Computed values

## Sr2NiFeO6 [Fm-3m]
r2SCAN+U results
volume: 11 A^3/atom

## hexagonal EuZrNbB6 [P6mm, hexagonal]
r2SCAN meta-GGA results
compression modulus: 209 GPa

## monoclinic Cu2Mn3O8 [C2/m, monoclinic]
r2SCAN meta-GGA results
theoretical density: 4.86 g/cc
cohesive energy: 4.59 eV/atom
DOS at EF: 0.077 per eV per atom
experimental value: density 5.23 g/cm³ (monoclinic, single crystal, directly measured density, not X-ray)

## monoclinic CoPt3Sn2Se12 [P2/m, monoclinic]
r2SCAN+rVV10 results
computed bandgap: 0.0 eV

## VO2(OH) [P212121]
r2SCAN+rVV10 results
volume: 11 A^3/atom

## orthorhombic K2CuBePSe [Pnma, orthorhombic]
the learned potential PET-MAD, at its own relaxed structure and not DFT's results
V0 (MLIP-relaxed structure): 22.46 A^3/atom
MLIP formation energy (MLIP-relaxed structures): -0.707 eV/atom
energy relative to competing phases from a machine-learning potential at its own optimized geometries: 88 meV atom⁻¹

## K2PdClF3 [P1]
r2SCAN meta-GGA results
theoretical density: 3.13 g/cc
energy relative to competing phases: 29 meV atom⁻¹
cohesive energy: 3.56 eV/atom

## orthorhombic Y2Pd3Si2 [Pbam, orthorhombic]
r2SCAN meta-GGA results
volume: 18 A^3/atom

## hexagonal RbMgCl3 [P63/mmc, hexagonal]
HSE06 hybrid DFT results
computed lowest direct bandgap: 6.45 eV

## orthorhombic K3AuSi4 [Pmmn, orthorhombic]
DFT (PBE) results
volume: 30 A^3/atom

## HgReCl6 [P312], transition: Néel
r2SCAN linear response results
Weiss constant θ from linear-response Jij: -231 K

## TaNi3B4 [P63/m]
DFT (PBE) results
net magnetization: 0.0 μB per atom

## tetragonal Tl2HgSnTe4 [I-42m, tetragonal]
r2SCAN+rVV10 results
theoretical density: 7.90 g/cc
energy relative to competing phases: -17 meV atom⁻¹
cohesive energy: 2.66 eV/atom

## BiSnO2I [Cmcm]
HSE06 hybrid DFT results
computed bandgap: 2.0 eV

## Be2FeO3 [Cm]
r2SCAN meta-GGA results
maximum local magnetic moment: 3.38 μB
volume magnetization μ0M: 0.00 T
E(lowest non-FM order) − E(FM): -19 meV per magnetic atom

## HfCoCuAl4 [P4/mmm], no spin
r2SCAN meta-GGA results
compression modulus: 130 GPa

## tetragonal KGd2N2 [I4/mmm, tetragonal]
r2SCAN meta-GGA results
remark: metallic, and in good metals electrons carry most of the heat
Debye sound velocity: 2.23 km/s
longitudinal sound velocity along the fastest direction: 5.53 km/s
minimum sound velocity over all directions: 1.64 km/s
acoustic impedance Z (polycrystal): 21.5 MRayl
amorphous limit of the lattice thermal conductivity at room temperature from the Cahill model: 0.56 W m-1 K-1

## rhombohedral GaNbMoO7 [R3, rhombohedral]
r2SCAN meta-GGA results
enthalpy of formation: -2.3 eV/atom

## orthorhombic Li11Co6O18 [Fdd2, orthorhombic]
r2SCAN+U results
enthalpy of formation: -1.6 eV/atom

## orthorhombic ZnGeF6 [Fdd2, orthorhombic]
HSE06 hybrid DFT results
enthalpy of formation: -2.5 eV/atom

## rhombohedral BiFeF6 [R-3, rhombohedral]
r2SCAN+U results
maximum local magnetic moment: 4.10 μB
volume magnetization μ0M: 0.00 T
E(lowest non-FM order) − E(FM): -5.8 meV per magnetic atom

## tetragonal BaTaO2F3 [P4/nmm, tetragonal]
r2SCAN meta-GGA results
enthalpy of formation: -3.6 eV/atom

## Li2MnOS [I4/mmm]
r2SCAN meta-GGA results
maximum local magnetic moment: 3.87 μB
volume magnetization μ0M: 0.00 T
E(lowest non-FM order) − E(FM): -113 meV per magnetic atom

## monoclinic ThO(TeO3) [P21/m, monoclinic]
r2SCANh results
computed bandgap: 4.2 eV

## cubic Cs2ThF6 [Fm-3m, cubic]
r2SCAN meta-GGA results
enthalpy of formation: -3.7 eV/atom

## monoclinic CsAu2TaS4 [P2, monoclinic]
r2SCAN meta-GGA results
net magnetization: 0.0 μB per atom

## orthorhombic Ta4NiP2 [Cmcm, orthorhombic]
r2SCAN meta-GGA results
theoretical density: 13.39 g/cc
energy relative to competing phases: 135 meV atom⁻¹
cohesive energy: 6.83 eV/atom
DOS at EF: 0.23 per eV per atom

## monoclinic RbAuCl4 [C2/c, monoclinic]
DFT (PBE) results
enthalpy of formation: -1.0 eV/atom
experimental value: formation enthalpy -614 kJ/mol, or -1.06 eV/atom (isoperibol solution calorimetry)

## hexagonal LaMoC2 [P63/mmc, hexagonal]
r2SCAN meta-GGA results
computed bandgap: 0.0 eV

## orthorhombic Ce3B2N4 [Immm, orthorhombic], NSP calculation
r2SCAN meta-GGA results
enthalpy of formation: -1.5 eV/atom

## DyRh3C [Pm-3m]
r2SCAN meta-GGA results
theoretical density: 11.28 g/cc
energy relative to competing phases: 17 meV atom⁻¹
DOS at EF: 0.10 per eV per atom

## trigonal UPtAsH [P3m1, trigonal]
r2SCAN meta-GGA results
net magnetization: 0.0 μB per atom